Q: What does PET-OMAD-S (machine-learned potential) give for LiTi$_{2}$N$_{3}$ (Cmcm, no. 63)?
A: The bulk modulus is 132 GPa.

Q: What does PBE give for orthorhombic tridymite (silica) (C222$_{1}$, no. 20) (+1.6% strain applied along the [100] axis)?
A: The lattice constant a is 5.123 Å, the lattice constant b is 8.904 Å, the density is 2.075 g/cm³, the mean distance to the nearest neighbour is 1.620 Å, the shortest distance from O to its first shell of neighbours is 1.615 Å and the longest distance from O to its first shell of neighbours is 1.626 Å.
When SiO2 (C2221) is measured, a = 5.034, b = 8.755, c = 8.212 Å (diffraction, on the paper's own axes). When unstrained SiO2 (α-tridymite, C2221) is measured, the density is 2.26 g/cm³ (natural mineral).

Task: estimate the PBEsol result for NbFeB (P-62m).
Answer: lattice constant a 5.920 Å, lattice constant c 3.174 Å, density 8.253 g/cm³ and mean distance to the nearest neighbour 2.254 Å
In the lab, it shows a = 6.015, c = 3.222 Å (diffraction).

Q: What does rev-vdW-DF2 give for PbBr$_{2}$ (lead(II) bromide) (P6$_{3}$mc, no. 186)?
A: The lowest optical phonon at the zone centre (negative if imaginary) is 20.33 cm⁻¹.

Q: What does PBEsol give for Zr$_{3}$O (P6$_{3}$22, no. 182) (uniaxially strained by -1.5% along [11-20], zero transverse strain)?
A: The density of states within about 0.2 eV of the Fermi level is 0.693 states/eV per atom, the energy relative to the unstrained cell is 2.867 meV/atom and the uniaxial stress, positive in tension is -3.301 GPa.

Q: What does rev-vdW-DF2 give for BaCdAsF (P4/nmm) (+1% uniaxial strain along [001])?
A: The volume is 24.1 Å³ per atom.

Task: estimate the LDA result for CdSnO$_{2}$ (P4mm, no. 99).
Answer: volume 15.8 Å³ per atom

Q: What does PBEsol give for CdTiPAs (R3m, no. 160) (+2% biaxial strain parallel to (0001))?
A: The lattice constant a is 4.281 Å, the lattice constant c is 18.35 Å, the density is 4.554 g/cm³, the mean distance to the nearest neighbour is 2.401 Å, the shortest distance from As to its first shell of neighbours is 2.525 Å and the longest distance from As to its first shell of neighbours is 2.732 Å.

Task: estimate the PBE result for Pb$_{3}$Zr$_{2}$O$_{7}$ (I4/mmm, no. 139) (remark: doubtful: it includes the strain energy of another functional's geometry).
Answer: formation energy -2.19 eV per atom

Q: What does MACE-MPA-0 (machine-learned potential) give for GaAlSe$_{3}$ (R-3, no. 148) (remark: without LO-TO splitting)?
A: The highest zone-center phonon frequency is 268 cm⁻¹.

Task: estimate the PBE result for rock-salt MgS (Fm-3m) (at 10 GPa).
Answer: mean electronic relative permittivity 5.399, long-wavelength refractive index (mean over directions) 2.324 and birefringence (extraordinary less ordinary index) 0.000
When MgS (Fm-3m) at ambient pressure is measured, the refractive index is 2.271 (at 589 nm, 298 K). When MgS (rock salt, Fm-3m) at ambient pressure is measured, the electronic permittivity is 5.1.

Task: estimate the vdW-DF-C09 result for KRbCo$_{2}$O$_{3}$ (R-3m, no. 166) (remark: not the ground state).
Answer: net magnetic moment 0.36 μB per atom

Q: What does r2SCAN give for ordered FeS$_{0.25}$Te$_{0.75}$ (Pmm2, no. 25) (-1% biaxial strain parallel to (100))?
A: The density of states within about 0.2 eV of the Fermi level is 0.659 states/eV per atom, the spin polarisation near the Fermi level is 17.15 % and the largest spin moment on one atom is 2.589 μB.

Task: estimate the WC result for MgPbN$_{2}$ (R-3m, no. 166).
Answer: shear modulus (Hill average) 96.22 GPa, Young's modulus (Hill average) 232.6 GPa, elastic constant C11 292.1 GPa, elastic constant C12 73.83 GPa, elastic constant C13 52.36 GPa and elastic constant C33 259.8 GPa

Task: estimate the r2SCAN result for ordered Sn$_{0.5}$Si$_{0.5}$O$_{2}$ (Pc, no. 7) (+3% biaxial strain parallel to (001)).
Answer: energy relative to the unstrained cell 2.010 meV/atom and mean in-plane stress, positive in tension 0.896 GPa

Task: estimate the PBEsol result for LuInGa$_{2}$O$_{6}$ (Cm, no. 8).
Answer: volume 12.1 Å³ per atom